Simulation summary

Within PBEsol, L21 SnCo$_{2}$Sc (biaxially strained by +3% in the (001) plane) is found to have a volume per atom of 14.8 Å3/atom. In the lab, unstrained SnCo2Sc (Fm-3m) shows a volume of 14.81 Å³/atom (diffraction).

PbFe$_{3}$Ge$_{2}$ [P$\bar{6}$m2] was studied in HSE06 (remark: without LO-TO splitting), where its highest optical phonon frequency at Γ equals 272 cm^-1.

Within r2SCAN, ScIrRh6 [Fm-3m] is found to have a volume per atom of 14.2 Å3/atom.

Hf2AlB6 [P6/mmm] was studied in HSE06 (remark: without LO-TO splitting), where its highest optical phonon frequency at Γ equals 905 cm^-1.

Ti3Ag [P63/mmc] was studied in PBEsol+SOC, where its D(E) averaged from about 0.4 eV below to about 0.4 eV above E$_{F}$ equals 1.573 states/eV per atom.

Within PBEsol, ZrSiO$_{4}$ [I4$_{1}$/amd] (biaxially strained by +1.5% in the (110) plane) is found to have a volume per atom of 11.0 Å3/atom. In experiments on unstrained ZrSiO4 (I41/amd), the volume is 10.94 Å³/atom (diffraction).

MnFeAl4 [P4/mmm] was studied in r2SCAN (remark: doubtful), where its volume per atom equals 13.2 Å3/atom.

Ga4AlP2As3 [R3m] (+3% biaxial strain in the (0001) plane) was studied in SevenNet-l3i5 (machine-learned potential), where its volume per atom equals 23.4 Å3/atom.